Calculated properties

CsCl [P63/mmc, No. 194]
functional: DFT-PBEsol
cell volume per atom: 40.9 A^3/atom
observed: CsCl (Pm-3m): volume 34.84 Å³/atom (diffraction)

CuAu-ordered GaAlAs2 [P-4m2]
functional: GFN1-xTB (tight binding)
cell volume per atom: 22.8 A^3/atom

AuTiZr2 [P4/mmm, No. 123], +1.6% biaxial strain in the (100) plane
functional: DFT-PBEsol
cell volume per atom: 19.7 A^3/atom

Zn2PtAg [P4/mmm]
functional: DFT (r2SCAN)
cell volume per atom: 14.9 A^3/atom

AgYPd2 [P4/mmm]
functional: HSEsol
cell volume per atom: 17.9 A^3/atom

ZnVCaF6 [P312, No. 149], +3.6% biaxial strain in the (0001) plane
functional: CAM-B3LYP
cell volume per atom: 13.6 A^3/atom

cubic double perovskite TaAlSr2O6
functional: PET-MAD-S 1.6 (machine-learned potential)
cell volume per atom: 11.8 A^3/atom

RhAgCu4 [F-43m]
functional: optB86b-vdW
cell volume per atom: 13.0 A^3/atom

V2MoRe [F-43m]
functional: HSE03
cell volume per atom: 14.0 A^3/atom

Cd4S2SeTe [P3m1, No. 156]
functional: DFT (r2SCAN)
cell volume per atom: 28.5 A^3/atom

chalcopyrite CdGeAs2 [I-42d]
functional: HISS
cell volume per atom: 24.8 A^3/atom

Al3PAs2 [Imm2], +1.5% biaxial strain in the (001) plane
functional: DFT (r2SCAN)
cell volume per atom: 22.4 A^3/atom

PdPtSi4 [P4/mmm, No. 123], at 15 GPa
functional: hybrid DFT (HSE06)
cell volume per atom: 14.6 A^3/atom

SrInGaSnO6 [R3]
functional: hybrid DFT (HSE06)
cell volume per atom: 12.6 A^3/atom

Rh2LaGe2 [I4/mmm, No. 139]
functional: DFT (r2SCAN)
cell volume per atom: 18.7 A^3/atom

Ga3AuCa2 [Cm, No. 8], -1.6% uniaxial strain along [001]
functional: hybrid DFT (HSE06)
cell volume per atom: 21.3 A^3/atom